First-principles data

MgGa₂GeN₄ (space group Pmm2) by HSE → calculated band gap 2.32 eV
Au₂ZnSiSe₂Te₂ (space group C2) by PBE0 → calculated band gap 2.05 eV
GaAs₅ (space group Cc), at 6 GPa by r2SCAN+D3(BJ) → calculated band gap 0.00 eV
NiCu₂Sn₄ (space group R3̄m) by r²SCAN → calculated band gap 0.00 eV
RbK₂Cu₃P₂ (space group R3̄m), +2.25% uniaxial strain along [11-20], other dimensions held by r2SCAN+rVV10 → calculated band gap 1.38 eV
C₄H₅N₃O₅ (space group P1̄), -1.2% biaxial strain in the (001) plane by r2SCAN+D4 → calculated band gap 2.82 eV
γ-magnesium hydride, +1.6% uniaxial strain along [010], other dimensions held by HSE → calculated band gap 4.81 eV
Ag3Zn8 (space group C2/m) by HSE → calculated band gap 0.00 eV
In₂B₂PAs₃ (space group Cm), -0.75% biaxial strain in the (010) plane by GGA-PBEsol → calculated band gap 0.00 eV
Au₇Al₃ (space group C2/m) by HSE → calculated band gap 0.00 eV
SrCu3 (space group R-3m) by HSE → calculated band gap 0.00 eV
Ni₅GaP (space group P4/mmm), -1.6% biaxial strain in the (100) plane by HSE → calculated band gap 0.00 eV
Mg2NiGaO6 (space group R3), -0.5% biaxial strain in the (0001) plane by r²SCAN → calculated band gap 0.00 eV
zinc germanium arsenide (ZnGeAs₂) (space group Fdd2) by HSEsol → calculated band gap 0.95 eV; vs expt.: ZnGeAs2 (I-42d): band gap = 1.15 eV
NaInAs (space group C2/m) by DFT-LDA (remark: doubtful: the gap is so narrow that the bands may be crossed or inverted) → calculated band gap 0.04 eV
Y2Si2O7 (space group P21/m), +2% biaxial strain in the (001) plane by r²SCAN → calculated band gap 5.88 eV
V₆O (space group P3̄1m), on the lattice of Ti6O by GGA-PBEsol → calculated band gap 0.00 eV
Ca₂Si₃O₈ (space group C2/m), +1% biaxial strain in the (001) plane by TM → calculated band gap 4.20 eV
D019 Fe3Ga (space group P63/mmc), -3% biaxial strain in the (0001) plane by PBEsol+SOC → calculated band gap 0.00 eV
Zr₂Al₃ (space group Fdd2), -1% biaxial strain in the (001) plane by GGA-PBEsol → calculated band gap 0.00 eV
Hf2ZrSe4Te2 (space group C2/m) by HSE12 → calculated band gap 0.62 eV
MgGeIn₂O₅ (space group P3m1) by DFT-LDA → calculated band gap 0.94 eV
Mg₂GeTe₄ (space group I4̄2m) by RS-DDH → calculated band gap 1.85 eV
Mg₄ZrAg₅ (space group P4/mmm), +1% biaxial strain in the (110) plane, other dimensions held by vdW-DF3-opt1 → calculated band gap 0.00 eV